First-principles data

compound	space group	case	theory	remark	cell volume per atom [A^3/atom]	measured
PdCuAl2	Fm-3m	-	GAM	-	14.1	-
ScAgGa	P-6m2	-0.75% uniaxial strain along [1-100]	PET-MAD-S 1.6 (machine-learned potential)	-	18.3	-
FeNiO3	R-3	-	PBEsol	doubtful	8.7	-
B3As2Sb	I-4m2	-1% biaxial strain in the (001) plane	WC	-	14.7	-
BeHg2Te3	P3m1	-	rev-vdW-DF2	-	31.2	-
LaCo2B2	I4/mmm	-3% biaxial strain in the (001) plane	LDA	-	12.2	-
barium aluminum niobate	Fm-3m	-	r2SCAN	-	12.7	-
Pd	Fm-3m	-1.6% uniaxial strain along [111]	PBEsol	-	14.5	unstrained Pd (Fm-3m): volume = 14.71 Å³/atom (diffraction)
copper gallium selenide	P6_3/mmc	-	PBEsol	-	22.4	CuGaSe2 (I-42d): volume = 21.76 Å³/atom (293 K, diffraction)
strontium titanium oxide	Imma	-	rigid-ion Morse (force field)	doubtful	12.1	SrTiO3 (Pm-3m): volume = 11.91 Å³/atom (diffraction)
Zn2SSe	P3m1	-	Stillinger-Weber (force field)	-	21.4	-
wurtzite AlN	P63mc	-0.75% biaxial strain in the (11-20) plane	MEAM (force field)	-	10.4	unstrained AlN (P63mc): volume = 10.43 Å³/atom (diffraction)
1T-hafnium disulphide	P-3m1	at 3 GPa	PET-MAD-S 1.6+D3(BJ) (machine-learned potential)	-	20.7	-
vanadium monocarbide	Cmcm	-	PBEsol	-	8.2	VC (Fm-3m): volume = 9.14 Å³/atom (diffraction)
In4Sn3GeBi4	Cm	-	PBEsol	-	27.0	-
CaY2Pt2Au	I4mm	-	r2SCAN+D3(BJ)-ATM	-	21.6	-
VSbO5	P4/nmm	-	PBEsol+U+D3(BJ)-ATM	doubtful: it relaxed to a cell whose proportions differ from the given one's by over 8%	12.9	-
rock-salt lead(II) selenide	-	-	LDA	-	27.5	volume = 28.71 Å³/atom (diffraction)
Ga4PAs2Sb	I-42m	-	PET-OMat-S (machine-learned potential)	-	24.4	-
CaMgSn	Pnma	-	PET-OMAD-S (machine-learned potential)	-	26.2	volume = 26.68 Å³/atom (diffraction)
ZrSe	Cmcm	-	PBEsol	-	19.3	-
TiSi4C5	I-4m2	-	r2SCAN	-	10.9	-
SnPb3F4Br4	Cm	+0.8% uniaxial strain along [010]	r2SCAN+rVV10	doubtful: the cells may differ in a second way, such as a distortion that only some of them made, so their differences needn't come from the stated change	26.5	-
Cs2SrSn2Se2S2	C2/m	-	PBEsol	-	32.4	-
TiSnO4	I4_1md	-	r2SCAN+D3(BJ)	-	11.2	-
La3CuGe3	Imm2	-	HSE06	-	25.0	-
luzonite-type In0.25Ga0.75P	P-43m	-	HSE06	-	21.6	-
tungstic oxide	P-42_1m	+0.75% biaxial strain in the (001) plane	WC	-	14.1	unstrained WO3 (P21/c): volume = 13.22 Å³/atom (diffraction)
L12 ZrIr3	Pm-3m	-	MACE-MPA-0 (machine-learned potential)	-	15.9	volume = 15.29 Å³/atom (diffraction)
Rb3AlH6	Fm-3m	-	PET-OMat-S (machine-learned potential)	-	17.6	-
CoPt3Si8	Pm-3m	-	r2SCAN	-	15.0	-
W2Nb	Cmmm	-	HSE06	-	16.3	-